Calculated properties

1. YRu2GaSi (I4mm): AM05 energy of formation -0.66 eV/atom
2. SrMg<sub>2</sub>SbBi (#156): TM energy of formation -0.66 eV/atom
3. ordered Ga<sub>0.6</sub>Al<sub>0.4</sub>P<sub>0.4</sub>Sb<sub>0.6</sub> (#160): SCAN+rVV10 energy of formation -0.29 eV/atom
4. Y<sub>2</sub>Ag<sub>2</sub>Te (#187): DFT (PBEsol) energy of formation -0.63 eV/atom
5. In<sub>5</sub>GaAs<sub>6</sub> (#21): DFT (PBEsol) energy of formation -0.21 eV/atom
6. Cd<sub>3</sub>Hg<sub>3</sub>Se<sub>2</sub>S<sub>4</sub> (#8): optB88-vdW (remark: doubtful: it includes the strain energy of another functional's geometry) energy of formation -0.40 eV/atom
7. Ta<sub>4</sub>CuAgAl<sub>6</sub> (#12): MACE-MPA-0 (machine-learned potential) energy of formation -0.17 eV/atom
8. Ga<sub>2</sub>SiTe (#122): PET-OMAD-S (machine-learned potential) energy of formation -0.12 eV/atom
9. PbSiO<sub>4</sub> (#13): WC (remark: doubtful: it includes the strain energy of another functional's geometry) energy of formation -1.68 eV/atom
10. HgGa4P4Se (R3m): GAM energy of formation -0.26 eV/atom
11. TiMo2CN2 (P3m1): RPA@PBEsol (remark: doubtful: it includes the strain energy of another functional's geometry) energy of formation -0.60 eV/atom
12. InSbSe2 (P4/mmm): DFT (PBEsol) (remark: doubtful) energy of formation -0.25 eV/atom
13. Mo4GeSn3 (P-6m2): r2SCAN meta-GGA energy of formation 0.32 eV/atom
14. B2 RhAl: HSE06 hybrid DFT (remark: doubtful: it includes the strain energy of another functional's geometry) energy of formation -1.36 eV/atom; vs experimental value: formation enthalpy = -212.7 kJ/mol (powder, direct synthesis calorimetry)
15. K<sub>2</sub>TeSOF<sub>4</sub> (#8): WC (remark: doubtful: it includes the strain energy of another functional's geometry) energy of formation -1.87 eV/atom
16. BeCd<sub>2</sub>ZnTe<sub>4</sub> (#160): r2SCAN+SOC energy of formation -0.47 eV/atom